First-principles data

With r2SCAN, we obtain for MnCoNi2Si2 (P-3m1, no. 164) a volume of 11.2 Å³/atom.
With r2SCAN, we obtain for CsClO4 (Pnma) a volume of 19.4 Å³/atom. When CsClO4 (F-43m) is measured, the volume is 21.01 Å³/atom (diffraction).
With r2SCAN, we obtain for Zn3InGaN4 (P1) a density of 6.13 g/cm³, an energy above competing phases of 29 meV/atom and a cohesive energy of 3.36 eV/atom.
Calculations on Ba12Lu5Bi9O42 (C2/m, no. 12) with r²SCANh yield a calculated band gap of 0.92 eV.
Calculations on Y2ScN3 (Pnma, no. 62) with r2SCAN yield a volume of 13.7 Å³/atom.
With PBEsol, we obtain for Co3ZnC (Pm-3m) a density of 8.44 g/cm³, an energy above competing phases of -36 meV/atom and a states at Fermi level of 0.63 per eV per atom.
Calculations on LiYVO4 (Cmcm, no. 63) with HSE06 yield a calculated band gap of 2.99 eV.
Calculations on SrPb2SnTeSe3 (Pmmm) with r²SCAN with spin-orbit coupling yield an inversion energy by r2SCAN (negative if inverted) of -0.56 eV.